Simulation summary

LDA run on NiFeHf4 in P4/mmm finished: density of states within about 0.2 eV of the Fermi level = 1.111 states/eV per atom
rSCAN run on Al3BN2P2 in Pm (remark: doubtful: it includes the strain energy of another functional's geometry) finished: formation energy = -0.83 eV/atom
PBEsol run on ZnCuNiZr in F-43m, lattice parameters set to TiNiCuZn values finished: magnetic moment = 0.00 μB/atom
MACE-MPA-0 (machine-learned potential) run on BiNbO4 in I41/a (remark: without LO-TO splitting) finished: highest zone-center phonon = 722 cm-1 [experiment: BiNbO4 (Pnna): highest zone-centre phonon = 894 cm⁻¹ (powder, Raman scattering at room temperature)]
PBEsol run on V4CoAg in P4/mmm finished: density of states within about 0.2 eV of the Fermi level = 1.107 states/eV per atom
PBEsol run on CaRuO4 in I41/a, +1% biaxial strain in the (001) plane finished: largest spin moment on one atom = 0.793 μB, energy relative to the unstrained cell = 1.293 meV/atom, mean in-plane stress, positive in tension = 1.605 GPa
HSE06 run on GdTeSe2O in P4/nmm, +3.6% shear strain between [100] and [001] finished: density of states within about 0.2 eV of the Fermi level = 0.113 states/eV per atom, spin polarisation near the Fermi level = 0.20 %, largest spin moment on one atom = 6.943 μB, energy relative to the unstrained cell = 1.729 meV/atom, shear stress = 0.659 GPa
PET-MAD-S 1.6 (machine-learned potential) run on LiYRhAs in F-43m finished: longitudinal speed of sound in a polycrystal = 4.341 km/s, transverse speed of sound in a polycrystal = 1.720 km/s, elastic Debye temperature = 227.8 K
SevenNet-0 (machine-learned potential) run on Mg6TiO8 in Fm-3m, +0.75% uniaxial strain along [001] (remark: without LO-TO splitting) finished: highest zone-center phonon = 612 cm-1
PBEsol+D3(BJ) run on Sn3SiO8 in Immm finished: computed band gap = 1.30 eV
optB88-vdW run on iridium monoboride (IrB) in P4/nmm finished: density of states within about 0.2 eV of the Fermi level = 0.333 states/eV per atom, mean Fermi velocity = 5.185 10⁵ m/s
PBEsol run on GePb2Te3 in P-3m1 finished: bulk modulus = 48 GPa
PBEsol run on La3Rb3S3Te2Se in Cm finished: bulk modulus = 34 GPa
PBEsol run on CuNb2CS2 in P3m1 finished: volume = 14.3 Å³/atom
HSE06 run on Al9Nb2Ta in Fmmm finished: volume = 15.7 Å³/atom
rev-vdW-DF2 run on Bi2Li2O2SSe in P4mm (remark: doubtful: it includes the strain energy of another functional's geometry) finished: formation energy = -1.23 eV/atom
PBEsol+DMFT run on V4Mo in I4/m, lattice parameters set to MoFe4 values finished: largest lasting moment of a d shell in the paramagnet = 0.184 μB, largest instantaneous moment of a d shell = 1.846 μB, mass enhancement of the quasiparticles = 1.233
r2SCAN run on SnIn5Ni6 in R32 finished: formation energy = -0.08 eV/atom
PBEsol run on ZnAgSH in R-3m finished: formation energy = -0.09 eV/atom
PBEsol run on Zn3MgS3Te in P3m1 finished: formation energy = -0.81 eV/atom
PBEsol run on In3Ru in P42/mnm, +2% biaxial strain parallel to (110), zero out-of-plane strain finished: energy relative to the unstrained cell = 11.56 meV/atom, mean in-plane stress, positive in tension = 3.993 GPa
MACE-MPA-0 (machine-learned potential) run on In2Al4P3Sb3 in P3m1, -2% biaxial strain in the (11-20) plane (remark: without LO-TO splitting) finished: highest zone-center phonon = 424 cm-1
r2SCAN+SOC run on ZnIr2Si in P4/mmm (remark: doubtful) finished: mean Fermi velocity = 6.064 10⁵ m/s
SCAN+rVV10 run on AlTlNP in Pmc21 finished: volume = 17.9 Å³/atom
LDA run on Li3RbCsI5 in Cm (remark: doubtful: it includes the strain energy of another functional's geometry) finished: formation energy = -1.63 eV/atom
PBEsol run on Ti2N2O in I4/mmm finished: shear modulus (Hill average) = 43.11 GPa, Young's modulus (Hill average) = 119.8 GPa, elastic constant C11 = 219.6 GPa, elastic constant C12 = 187.1 GPa, elastic constant C13 = 137.2 GPa
r2SCAN run on In4Cu2SbPS4 in C222 finished: formation energy = -0.48 eV/atom
EAM (force field) run on Cu4TiAgPt4 in Pmmm (remark: doubtful: it relaxed to a cell whose proportions differ from the given one's by over 8%) finished: volume = 13.8 Å³/atom
PBEsol run on Heusler InPd2Mn finished: lowest optical phonon at the zone centre (negative if imaginary) = 119.8 cm⁻¹
r2SCAN+rVV10 run on AlCo3 in Pm-3m finished: magnetic moment = 1.14 μB/atom
r2SCAN run on Ga3Ni3RuFe2Mn3 in Imm2 finished: mean distance from Fe to its 8 nearest neighbours = 2.479 Å
r2SCAN run on AgSr2Si in Amm2 finished: electron-phonon coupling constant λ = 0.361, electrons' mean free path at 300 K = 5.176 nm